## AgCuBi2S2Te2 (C2)
DFT-PBEsol results
cell volume per atom: 28.8 Å³ per atom

## Cu2Ga2O5 (R3m, rhombohedral)
DFT (r2SCAN) results
net magnetization: 0.22 μB per atom

## CsKLiP (R3m, rhombohedral)
PET-OMat-S (machine-learned potential) results
lowest zone-center optical phonon frequency (negative if imaginary): 66.34 cm-1

## Cu2InGaS4 (I-4, tetragonal), -1.5% uniaxial deformation along [110]
hybrid DFT (HSE06) results
calculated smallest valence-to-conduction band gap at the same k-point: 1.721 eV
elastic strain energy: 1.203 meV/atom
uniaxial stress (+ tensile, − compressive): -1.284 GPa

## Co2SbAsSe2 (P21, monoclinic)
DFT (r2SCAN) results
remark: without LO-TO splitting
highest-frequency Γ mode without LO–TO splitting: 301 cm-1

## Rb2Cs2OBr2 (I4/mmm, tetragonal)
BLYP+D3 results
Hill-averaged shear modulus G_H: 8.26 GPa
VRH Young's modulus: 21.45 GPa
C11: 36.71 GPa
C12: 7.94 GPa
C13: 9.85 GPa

## ErInCu4 (F-43m, cubic), at the lattice parameters of ErAuCu4
DFT-PBEsol results
average nearest-neighbor distance: 2.614 Å
average of the 16 shortest interatomic distances from the In site: 2.935 Å

## LaYPt2 (Amm2, orthorhombic)
DFT (r2SCAN) results
cell volume per atom: 23.7 Å³ per atom

## CaGeN (P4/nmm, tetragonal)
hybrid DFT (HSE06) results
cell volume per atom: 15.8 Å³ per atom

## K2AuCoO4 (Pm, monoclinic)
r2SCAN+rVV10 results
net magnetization: 0.00 μB per atom

## TaNb3AsBi3 (Pmm2, orthorhombic), +2.4% uniaxial deformation along [010]
DFT (r2SCAN) results
longest center-to-vertex distance in the Ta coordination polyhedron: 2.856 Å
average Poisson strain: -0.975 %

## K2InScS4 (P-3m1, trigonal)
r2SCAN-L results
cell volume per atom: 23.3 Å³ per atom

## GdCuMnGe2 (I-4m2, tetragonal)
SevenNet-l3i5 (machine-learned potential) results
remark: without LO-TO splitting
highest-frequency Γ mode without LO–TO splitting: 218 cm-1

## CuGePSe (R3m, rhombohedral)
PET-OMAD-S (machine-learned potential) results
E_f: -0.16 eV atom⁻¹

## TiTa2C2 (Immm, orthorhombic)
r2SCAN+D3(BJ) results
DOS within ~0.2 eV of E_F: 0.436 states/eV per atom
direction-averaged Drude plasma frequency: 4.582 eV
direction-averaged ρλ: 12.23 10⁻¹⁶ Ω m²

## GaAl4N2As3 (R3m, rhombohedral)
hybrid DFT (HSE06) results
remark: doubtful: it includes the strain energy of another functional's geometry
E_f: -0.44 eV atom⁻¹

## CdHfN2 (I41/amd, tetragonal)
PET-OMat-S (machine-learned potential) results
B_0: 171 GPa

## Na2AsPS4 (P1, triclinic), +1% uniaxial deformation along [001]
DFT (r2SCAN) results
unit cell dimension a: 5.599 Å
lattice parameter b: 5.764 Å
c-axis length: 6.898 Å
mass per unit volume: 2.476 g cm⁻³
average nearest-neighbor distance: 2.311 Å
shortest center-to-vertex distance in the As coordination polyhedron: 2.176 Å

## TaNi2Si2 (Fmmm, orthorhombic)
WC results
cell volume per atom: 12.7 Å³ per atom

## Z-phase TaCrN (P4/nmm), +1.5% biaxial strain in the (001) plane, other dimensions held
DFT (r2SCAN) results
DOS within ~0.2 eV of E_F: 0.367 states/eV per atom
elastic strain energy: 13.27 meV/atom
average in-plane stress (tensile positive): 12.26 GPa

## PtFe2 (Fm-3m, cubic)
SCAN results
E_f: 0.08 eV atom⁻¹

## ZrW2MoSi8 (Pmmm, orthorhombic)
PET-OMat-S (machine-learned potential) results
remark: without LO-TO splitting
highest-frequency Γ mode without LO–TO splitting: 412 cm-1

## BiSbAs2 (R3m, rhombohedral)
DFT (LDA) results
B_0: 38 GPa

## Na3AgBr3I (Cm, monoclinic)
DFT (r2SCAN) results
remark: without LO-TO splitting
highest-frequency Γ mode without LO–TO splitting: 178 cm-1

## InGa2Ge (Pmmm)
DFT (r2SCAN) results
mass per unit volume: 6.537 g cm⁻³
average nearest-neighbor distance: 2.852 Å
unit cell dimension a: 2.950 Å
lattice parameter b: 3.597 Å
c-axis length: 7.826 Å
average of the 12 shortest interatomic distances from the Ge site: 2.978 Å

## cubic ZrO2 (Fm-3m, cubic)
GAM results
cell volume per atom: 11.3 Å³ per atom
experiment: volume 11.34 Å³/atom (diffraction)

## Ti3Cu4 (I4/mmm)
r2SCAN+rVV10 results
net magnetization: 0.06 μB per atom

## In2AlP2As (Cm, monoclinic)
DFT-PBEsol results
remark: doubtful
average electronic part of the relative permittivity: 10.91
directionally averaged long-wavelength refractive index: 3.303

## Ga4TeS3 (P3m1, trigonal), under biaxial strain of -2.25% in the (0001) plane
rVV10 results
remark: without LO-TO splitting
highest-frequency Γ mode without LO–TO splitting: 331 cm-1

## TiAl3 (P63/mmc)
PBEsol+SOC results
DOS within ~0.4 eV of E_F: 0.590 states/eV per atom

## Lu3ScB8 (P6/mmm, hexagonal), under biaxial strain of +1% in the (11-20) plane
hybrid DFT (HSE06) results
DOS within ~0.4 eV of E_F: 0.224 states/eV per atom
elastic strain energy: 3.228 meV/atom
average in-plane stress (tensile positive): 4.615 GPa

## Ga2NP (P3m1, trigonal)
DFT (r2SCAN) results
remark: without LO-TO splitting
highest-frequency Γ mode without LO–TO splitting: 644 cm-1